Computed values

Ga5PAsSb3 (space group No. 160)
functional: PET-OMat-S (machine-learned potential)
GH: 30.94 GPa
Young's modulus (Voigt–Reuss–Hill average): 77.14 GPa
single-crystal elastic constant C11: 96.23 GPa
single-crystal elastic constant C12: 31.20 GPa
single-crystal elastic constant C13: 23.74 GPa
single-crystal elastic constant C33: 107.1 GPa

SnSi2O6 (space group No. 15), under biaxial strain of -0.5% in the (100) plane
functional: DFT-PBE
calculated band gap: 3.34 eV

Si3Ge2C3 (space group No. 35), under biaxial strain of +0.75% in the (001) plane
functional: PET-MAD-S 1.6 (machine-learned potential)
V/N: 13.5 Å^3/atom

In2SeS (space group No. 187)
functional: LDA (VWN)
calculated min. direct gap: 0.275 eV

GaAl2B3N6 (space group Cm)
functional: PBE+D3(BJ)
remark: doubtful: it includes the strain energy of another functional's geometry
enthalpy of formation: -0.90 eV/atom

alpha-WO3 (space group No. 129), under biaxial strain of -0.5% in the (100) plane
functional: DFT-r2SCAN
calculated min. direct gap: 0.946 eV
expt.: unstrained WO3 (P21/c): smallest direct gap = 3.5 eV (direct optical gap, photoelectrochemical)

ZrMoC2 (zirconium molybdenum carbide) (space group No. 123)
functional: DFT-r2SCAN
V/N: 11.6 Å^3/atom

Hf3SnS8 (hafnium tin sulfide) (space group No. 164), under biaxial strain of +3% in the (0001) plane
functional: PBE0@PBE
calculated min. direct gap: 3.383 eV

Hg5Se4Te (space group No. 119)
functional: PET-MAD-S 1.6 (machine-learned potential)
remark: without LO-TO splitting
maximum zone-center phonon frequency (no LO-TO splitting): 161 1/cm

BC2N (space group No. 17), uniaxial strain ε = +1% along [001]
functional: HSE06@PBE
calculated band gap: 3.49 eV
expt.: unstrained BC2N (phase not stated): band gap = 2.0 eV

AuAlI4 (gold aluminum iodide) (space group No. 166)
functional: DFT-r2SCAN
near-Fermi-level density of states (DOS, window half-width ≈ 0.2 eV): 0.874 states/eV per atom

cubic perovskite NdAlO3 (space group Pm-3m)
functional: DFT-PBE
mass density: 6.840 g/cc
mean nearest-neighbour distance: 2.037 Å
unit-cell parameter a: 3.762 Å
average distance from the Nd site to its 12 nearest neighbors: 2.660 Å
expt.: NdAlO3 (R-3c): density = 7030 kg/m³

SnSiO4 (space group R-3m)
functional: HSE06@PBE
calculated min. direct gap: 3.505 eV

wurtzite ZnS, uniaxial strain ε = -3.6% along [11-20]
functional: PBEsol+D3(BJ)
V/N: 18.8 Å^3/atom
expt.: unstrained ZnS (P63mc): volume = 19.81 Å³/atom (diffraction)

Ba3Ti4Cr2O15 (barium titanium chromium oxide) (space group No. 5)
functional: PBE+U
net magnetization: 0.17 Bohr magnetons per atom

HfZr3C4 (hafnium zirconium carbide) (space group No. 123), under biaxial strain of -1% in the (001) plane
functional: DFT-PBEsol
near-Fermi-level density of states (DOS, window half-width ≈ 0.2 eV): 0.142 states/eV per atom
ΔE vs. the undeformed cell: 4.693 meV atom⁻¹
mean biaxial stress (tension positive): -6.049 GPa

Zr5CN4 (space group No. 166)
functional: DFT-PBEsol
near-Fermi-level density of states (DOS, window half-width ≈ 0.2 eV): 0.325 states/eV per atom

InGaS2 (space group P-6m2), +1.5% biaxial strain in the (0001) plane
functional: MACE-MPA-0+D3(BJ) (machine-learned potential)
ΔE vs. the undeformed cell: 3.603 meV atom⁻¹
mean biaxial stress (tension positive): 1.524 GPa

LaRbO2 (lanthanum rubidium oxide) (space group No. 166), 10 GPa
functional: DFT-PBEsol
calculated band gap: 0.80 eV

ScGa2AlO6 (space group R3)
functional: DFT-PBEsol
remark: without LO-TO splitting
maximum zone-center phonon frequency (no LO-TO splitting): 675 1/cm

MgZnO2 (magnesium zinc oxide) (space group No. 5), uniaxial strain ε = -0.75% along [010]
functional: DFT-PBEsol
longest Mg–X distance (X = first-shell neighbor): 1.975 Å
average lateral strain: 0.319 %

CSi5 (space group P3m1)
functional: GFN1-xTB (tight binding)
V/N: 18.3 Å^3/atom

WSSe, 2D sheet, uniaxial strain of +3% in the sheet plane, transverse to the shortest primitive vector, no Poisson relaxation
functional: PBE0@PBE
calculated min. direct gap: 2.708 eV

Cu-Co compound CuCo7 (space group No. 123), under biaxial strain of -1.5% in the (001) plane
functional: MACE-MPA-0 (machine-learned potential)
ΔE vs. the undeformed cell: 4.051 meV atom⁻¹
mean biaxial stress (tension positive): -4.118 GPa